Calculated properties

According to HSE06, on the structure from rev-vdW-DF2, of the electrons alone, at long wavelengths, beta-SnSe has a HSE06 birefringence of 1.323 and a HSE06 refractive index of 4.550. In experiments on SnSe (orthorhombic distorted rock salt, Pnma), the refractive index is 3.9 (300 K).
According to HSE06, on the structure from r2SCAN+rVV10, of the electrons alone, at long wavelengths, NaAl(CN2)2 (space group Pnma, #62) has a HSE06 birefringence of 0.403 and a HSE06 refractive index of 1.687.
At the HSE06, on the structure from r2SCAN+rVV10, of the electrons alone, at long wavelengths level, Pb4HfS6 (space group R-3c) shows a HSE06 birefringence of 0.211 and a HSE06 refractive index of 3.213.
According to HSE06, on the structure from r2SCAN+rVV10, of the electrons alone, at long wavelengths, InSbTe3 (space group R3m) has a HSE06 birefringence of 0.563 and a HSE06 refractive index of 3.730.
At the HSE06, on the structure from r2SCAN+rVV10, of the electrons alone, at long wavelengths level, ThGe4S6 (space group P-1, #2) shows a HSE06 birefringence of 0.351 and a HSE06 refractive index of 2.789.
At the HSE06, on the structure from r2SCAN+rVV10, of the electrons alone, at long wavelengths level, InSbS (space group C2/m, #12) shows a HSE06 birefringence of 0.515 and a HSE06 refractive index of 2.826.
At the HSE06, on the structure from r2SCAN, of the electrons alone, at long wavelengths level, YTiNbO6 (space group P21/c, #14) shows a HSE06 birefringence of 0.102 and a HSE06 refractive index of 2.146.
At the HSE06, on the structure from r2SCAN, of the electrons alone, at long wavelengths level, CaTa2O6 (space group P-3) shows a HSE06 birefringence of 0.298 and a HSE06 refractive index of 1.934.
At the HSE06, on the structure from r2SCAN, of the electrons alone, at long wavelengths level, CaTiO3 (space group R-3, #148) shows a HSE06 birefringence of 0.198 and a HSE06 refractive index of 2.015. When CaTiO3 (orthorhombic, Pnma) is measured, the refractive index is 2.33 (at 589 nm). When CaTiO3 (perovskite, orthorhombic, Pnma) is measured, the size of the birefringence is 0.002 (single crystal, at 589 nm).
According to HSE06, on the structure from r2SCAN+rVV10, of the electrons alone, at long wavelengths, NaSbTe2 (space group Fd-3m, #227) has a HSE06 birefringence of 0.000 and a HSE06 refractive index of 3.723.
At the HSE06, on the structure from r2SCAN+rVV10, of the electrons alone, at long wavelengths level, Sn8Si4TeSe5S10 (space group P1, #1) shows a HSE06 birefringence of 0.303 and a HSE06 refractive index of 2.748.
At the HSE06, on the structure from r2SCAN+rVV10, of the electrons alone, at long wavelengths level, Rb3Er2Cl9 (space group P-3m1, #164) shows a HSE06 birefringence of 0.013 and a HSE06 refractive index of 1.641.
According to HSE06, on the structure from r2SCAN+rVV10, of the electrons alone, at long wavelengths, Li3Ti4Pd2Pt2In3Sn (space group Cm, #8) has a HSE06 birefringence of 0.012 and a HSE06 refractive index of 4.479.
According to HSE06, on the structure from r2SCAN+rVV10, of the electrons alone, at long wavelengths, Ta2MoO8 (space group Cmm2, #35) has a HSE06 birefringence of 0.159 and a HSE06 refractive index of 2.352.
At the HSE06, on the structure from r2SCAN+rVV10, of the electrons alone, at long wavelengths level, BiNbO2(SeO3)2 (space group Aem2, #39) shows a HSE06 birefringence of 0.223 and a HSE06 refractive index of 2.100.
At the HSE06, on the structure from r2SCAN, of the electrons alone, at long wavelengths level, LiBrO3 (space group Pnma, #62) shows a HSE06 birefringence of 0.176 and a HSE06 refractive index of 1.743.
According to HSE06, on the structure from r2SCAN+rVV10, of the electrons alone, at long wavelengths, 2H-MoTe2 (space group P63/mmc) has a HSE06 birefringence of 1.382 and a HSE06 refractive index of 3.855. When it is measured, the size of the birefringence is 1.54 (roughly, negative, for light of 1,550 nm, by spectroscopic ellipsometry, on exfoliated multilayer flakes) and the refractive index is 3.3 (2H, at 1550 nm, along c, spectroscopic ellipsometry).
At the HSE06, on the structure from r2SCAN+rVV10, of the electrons alone, at long wavelengths level, SnSi (space group F-43m, #216) shows a HSE06 birefringence of 0.000 and a HSE06 refractive index of 3.695.
At the HSE06, on the structure from r2SCAN, of the electrons alone, at long wavelengths level, YPaO4 (space group I41/amd, #141) shows a HSE06 birefringence of 0.040 and a HSE06 refractive index of 2.136.
According to HSE06, on the structure from r2SCAN, of the electrons alone, at long wavelengths, Li4Ta2O7 (space group P-1, #2) has a HSE06 birefringence of 0.219 and a HSE06 refractive index of 1.869.
According to HSE06, on the structure from r2SCAN, of the electrons alone, at long wavelengths, KBO2 (space group R-3c, #167) has a HSE06 birefringence of 0.102 and a HSE06 refractive index of 1.506. Experiment gives it a refractive index of 1.526 (at 589 nm, middle principal value).
At the HSE06, on the structure from r2SCAN, of the electrons alone, at long wavelengths level, KNa5(O2)3 (space group Amm2, #38) shows a HSE06 birefringence of 0.159 and a HSE06 refractive index of 1.521.
At the HSE06, on the structure from r2SCAN+D4, of the electrons alone, at long wavelengths level, GeSe (space group R-3m) shows a HSE06 birefringence of 1.549 and a HSE06 refractive index of 3.752. Measurements on GeSe (Pnma) find a refractive index of 4.25 (at 589 nm).
According to HSE06, on the structure from r2SCAN+rVV10, of the electrons alone, at long wavelengths, RhPS (space group Pbca) has a HSE06 birefringence of 0.046 and a HSE06 refractive index of 3.704.